Calculated properties

We ran MACE-MPA-0 (machine-learned potential) on Mg2Ir2Al (Immm) (remark: without LO-TO splitting) and found that its top optical phonon is 357 cm⁻¹. When hafnium antimonide (Hf3Sb) (#223) (constrained to the Ti3Sb lattice) is calculated with r²SCAN, the lowest optical phonon at the zone centre (negative if imaginary) is 105.6 cm⁻¹. When SrCaMg4Ga2Sn2 (#38) is calculated with HSE06, the volume is 25 Å³ per atom. When Ag4Zn2Si2Se3S5 (#1) (+3% uniaxial strain parallel to [100]) is calculated with r²SCAN0, the theoretical band gap is 3.4 eV. When B4N2AsP (#6) (4.5 GPa) is calculated with AM05, the theoretical band gap is 0.0 eV. When intermetallic RhCu2 (#164) is calculated with r²SCAN, the energy of formation is 0.0 eV per atom. We ran r²SCAN+rVV10 on InGeO3 (#162) and found that its energy of formation is -1.7 eV per atom. We ran PBEsol on lead silicide (Pb3Si2) (#166) (remark: without LO-TO splitting) and found that its top optical phonon is 418 cm⁻¹. When Na3Ag3SbAs (#160) is calculated with HSE06, the theoretical band gap is 0.7 eV. We ran PBEsol on magnesium cadmium tin phosphide (MgCdSn2P4) (#82) (remark: doubtful) and found that its mean electronic relative permittivity is 10.94 and its long-wavelength refractive index (mean over directions) is 3.308. When Sn4SiGe3 (Pmm2) (+6.75% shear strain between [001] and [100]) is calculated with HSEsol, the theoretical band gap is 0.0 eV. When Ba4Y3LuO10 (Cm) (-3% biaxial strain in the (010) plane) is calculated with r²SCAN+SOC, the theoretical band gap is 2.9 eV. We ran LDA on mercury tin selenide (HgSnSe) (#156) and found that its volume is 25 Å³ per atom. We ran r²SCAN on CuInSiS4 (#82) (ε_biax = +1% in the (001) plane, all other strains zero) and found that its static permittivity is 9. When barium rhenium hydride (Ba2ReH7) (#8) (under biaxial strain of -0.8% in the (001) plane) is calculated with PBEsol (remark: without LO-TO splitting), the top optical phonon is 2005 cm⁻¹. We ran r²SCAN on intermetallic NbW4Mo (#12) (6 GPa) and found that its volume is 16 Å³ per atom. We ran PBEsol+DMFT on Zr2Ti2GeSi (#99) (under biaxial strain of -1% in the (001) plane) and found that its theoretical band gap is 0.0 eV. We ran vdW-DF3-opt2 on Ta2CSi (Pmc21) and found that its density of states within about 0.2 eV of the Fermi level is 0.323 states/eV per atom. When RbIn2ClBr2 (#139) is calculated with PET-MAD-S 1.6 (machine-learned potential), the volume is 36 Å³ per atom. When Li4SnSiS6 (#8) is calculated with PBEsol, the mean electron mass is 0.80 electron masses. We ran PBEsol on ordered In0.25Al0.75N (#25) and found that its theoretical smallest direct gap is 2.022 eV. We ran PBEsol on In2P2S2Te3Se3 (#1) and found that its energy of formation is -0.2 eV per atom. When Si2GeC (#115) is calculated with HSE12s, the theoretical band gap is 0.0 eV. We ran PBEsol on yttrium lutetium vanadium oxide (YLuV2O8) (#82) and found that its bulk modulus is 158 GPa. When Cd4Te3Se (P-43m) is calculated with SCAN, the theoretical band gap is 0.9 eV. We ran r²SCAN on V2MoAl (P42/mmc) and found that its volume is 14 Å³ per atom. When ZrTiB4 (P6/mmm) (2 + 2 superlattice) is calculated with HSE06, the theoretical band gap is 0.0 eV. When BiSbO4 (#88) is calculated with r²SCAN+D3(BJ), the hole mass (harmonic mean over directions) is 1.438 m_e. When intermetallic ZrCuGa5 (#123) is calculated with LDA, the energy of formation is -0.3 eV per atom. When Fe3Cu3Sb2As (P-6) is calculated with r²SCAN+rVV10 (remark: not the ground state), the energy of formation is 0.2 eV per atom. When strontium magnesium oxide (Sr2Mg3O5) (#71) (+1.6% uniaxial strain parallel to [001]) is calculated with HSE06, the theoretical smallest direct gap is 3.327 eV, the energy relative to the unstrained cell is 1.906 meV/atom and the uniaxial stress, positive in tension is 2.908 GPa. When unstrained VPt (P4/mmm) is measured, the volume is 14.08 Å³/atom (diffraction). When VPt (P4/mmm) (+3% biaxial strain in the (100) plane) is calculated with HSE06, the volume is 15 Å³ per atom.